Ca3BiBrCl2 (P4/mmm)
functional: r2SCAN meta-GGA
ΔH<sub>f</sub>: -2.03 eV atom⁻¹

tetragonal AgGeO4Sc (I-4)
functional: DFT (PBEsol)
Debye temperature from elastic constants: 231.3 K

ScAgAl (Amm2)
functional: DFT (PBEsol)
remark: doubtful: it relaxed to a cell whose proportions differ from the given one's by over 8%
shear sound speed (polycrystalline): 3.085 km s⁻¹
Debye temperature from elastic constants: 387.4 K

Al<sub>8</sub>NP<sub>7</sub> (P-4m2)
functional: optB88-vdW
m<sub>h</sub>* (harmonic average over directions): 0.514 m₀

P4SeS (P-1)
functional: rVV10
compression modulus: 24 GPa

PbSn<sub>2</sub>Se<sub>3</sub> (Immm)
functional: DFT-LDA
V/N: 26.3 Å^3/atom

HgP<sub>2</sub> (Pna2<sub>1</sub>), +0.75% uniaxial strain along [001]
functional: DFT-LDA
calculated lowest direct bandgap: 1.168 eV

Ca4PCl5 (C2/m), -2% uniaxial strain along [100]
functional: HSE06 hybrid DFT
calculated lowest direct bandgap: 2.888 eV

cadmium selenide (Fm-3m), at 1 GPa
functional: DFT (PBEsol)
elastic tensor component C<sub>44</sub>: 25.33 GPa
ν<sub>VRH</sub>: 0.320
longitudinal wave velocity of the polycrystalline aggregate: 4.051 km s⁻¹
shear sound speed (polycrystalline): 2.086 km s⁻¹
Debye temperature from elastic constants: 247.9 K
experiment: CdSe (P63mc) at ambient pressure: Poisson's ratio = 0.37, longitudinal speed of sound = 3.86 km/s (300 K), transverse speed of sound = 1.622 km/s (polycrystal, 295 K, ultrasonic pulse-echo), Debye temperature = 180 K

AuAg<sub>2</sub>In (I4/mmm)
functional: AM05
V/N: 17.8 Å^3/atom

ZrVAg (P4/nmm)
functional: DFT (PBEsol)
compression modulus: 127 GPa

TlPF<sub>4</sub> (C2)
functional: SevenNet-l3i5 (machine-learned potential)
remark: without LO-TO splitting
highest phonon wavenumber at q = 0 (without LO–TO splitting): 761 1/cm